We ran MACE-MPA-0 (machine-learned potential) on V2FePd5 in P-4m2 and found that its cell volume per atom is 14.4 Å3/atom.
When hcp Fe in P63/mmc is calculated with r2SCAN, the cell volume per atom is 9.9 Å3/atom. In experiments on Fe (Im-3m), the volume is 11.64 Å³/atom (10 K, diffraction).
We ran r2SCAN on Fe1 Pd2 Sc4 Zn1 in R3̄m and found that its enthalpy of formation is -0.51 eV/atom.
We ran r2SCAN on CuAlF6 in P-3 (-1.6% biaxial strain in the (0001) plane) (remark: doubtful) and found that its net magnetization is 0.08 μB/atom.
When Mg2Pt2ZnIn in P-4m2 (at 8 GPa) is calculated with HSE06, the DOS near E_F (about ±0.2 eV) is 0.316 states/eV per atom.
We ran PET-MAD-S 1.6 (machine-learned potential) on Ti2S in P63/mmc (on the lattice of Ti2Se) and found that its bulk modulus is 103 GPa.
We ran PBEsol on Al5 Co2 Ta1 in I4/mmm (remark: without LO-TO splitting) and found that its highest optical phonon frequency at Γ is 394 cm-1.
We ran SevenNet-l3i5 (machine-learned potential) on Hf1 Se4 Sn1 in P4̄2c and found that its enthalpy of formation is -0.63 eV/atom.